r²SCAN gives GaCuLa (P63/mmc) a calculated band gap of 0.00 eV.

r2SCAN+U gives FeCuK2Cl6 (Fm-3m) a calculated band gap of 0.60 eV.

HSE predicts that AlCr3Hf2 (R-3m) has a calculated band gap of 0.00 eV.

r2SCAN+rVV10 predicts that C18H28N2O9 (C2) has a calculated band gap of 4.51 eV.

r²SCAN predicts that K2SbSO4F3 (P212121) has a calculated band gap of 5.36 eV.

r2SCAN+rVV10 predicts that InSeI (P3m1) has a calculated band gap of 1.67 eV.

HSE predicts that C12H10Br2Te (I41) has a calculated band gap of 3.58 eV.

GW (G₀W₀@r2SCAN) predicts that Ba2DySbO6 (Fm-3m) (remark: 4f levels left out) has a calculated band gap of 6.29 eV. Experimentally, it has a band gap of 4.52 eV (UV-Vis reflectance).